DFT results

In experiments on unstrained BaZrO3 (Pm-3m), the volume is 14.73 Å³/atom (diffraction). cubic barium zirconate (Pm-3m) (ε_biax = +1.5% in the (001) plane) was studied in PBE, where its atomic volume equals 15.5 Å^3/atom.
Within PBE, Ca2AgGa (Amm2) is found to have a theoretical E_gap of 0.00 eV.
BaPbTi2O6 (I4mm) (ε_biax = +1.6% in the (001) plane) was studied in HSEsol, where its theoretical E_gap equals 3.11 eV.
Within r2SCAN, AgCd2CCl (Pmm2) (ordered variant in Pmm2) is found to have an a of 4.436 Å, a unit-cell parameter b of 4.559 Å, a lattice parameter c of 4.558 Å, a calculated density of 6.849 g/cm³ and an average distance from each atom to its closest neighbor of 2.435 Å.
Rb2Ni2V4O13 (C2/m) was studied in PBE+U, where its a equals 15.84 Å, its unit-cell parameter b equals 3.802 Å, its lattice parameter c equals 9.187 Å and its β angle of the conventional unit cell equals 100.8 deg.
Within PBEsol, NbZrSi2O8 (I-4m2) (+3% biaxial strain in (110), no Poisson relaxation) is found to have an average distance from each atom to its closest neighbor of 1.743 Å, a distance from zirconium to the closest atom in its first coordination shell of 2.182 Å and a maximum first-shell Zr–neighbour separation r_max of 2.286 Å.
ordered ZnSe0.5Te0.5 (R3m) was studied in r2SCAN, where its hole effective mass (harmonic mean over directions) equals 0.244 m₀, its shear modulus (VRH average) equals 27.11 GPa, its VRH Young's modulus equals 70.05 GPa, its C11 equals 97.88 GPa and its C12 equals 37.18 GPa.
Measurements on unstrained GeS2 (II, I-42d) find a = 5.48, c = 9.14 Å. Measurements on unstrained GeS2 (orthorhombic, Fdd2) find a density of 2.94 g/cm³ (single crystal). tetragonal GeS2 (I-42d) (-1% biaxial strain in the (110) plane) was studied in PBEsol, where its a equals 5.572 Å, its lattice parameter c equals 8.947 Å, its calculated density equals 3.271 g/cm³, its average distance from each atom to its closest neighbor equals 2.234 Å, its distance from sulfur to the closest atom in its first coordination shell equals 2.234 Å and its maximum first-shell S–neighbour separation r_max equals 2.235 Å.
PtPdSi2 (P21/m) (ε_biax = -1% in the (001) plane) was studied in PBEsol, where its atomic volume equals 14.6 Å^3/atom.
Within PBE0, Sr4IBr7 (Cm) (on the lattice of Ca4IBr7) is found to have a theoretical minimum vertical band gap of 6.048 eV.
Within LDA, Al3P2As (P3m1) is found to have a theoretical minimum vertical band gap of 2.397 eV.
Within EAM (force field), Co2CuAl2 (R3m) is found to have a bulk modulus K of 85 GPa.
Sr2ZrMnO6 (P4/mmm) was studied in WC (remark: not the ground state), where its maximum local spin moment equals 2.730 Bohr magnetons.
Within HSE06, a 2D sheet of ordered AlSe0.5S0.5 (remark: doubtful) is found to have an E_vac − E_VBM of 6.66 eV.
B2NP (C2/m) was studied in PBE+D3(BJ), where its bulk modulus K equals 96 GPa.
CaY2SnS6 (P-6m2) was studied in PET-OMat-S (machine-learned potential), where its lowest zone-centre optic mode frequency (negative when imaginary) equals -129.0 cm-1.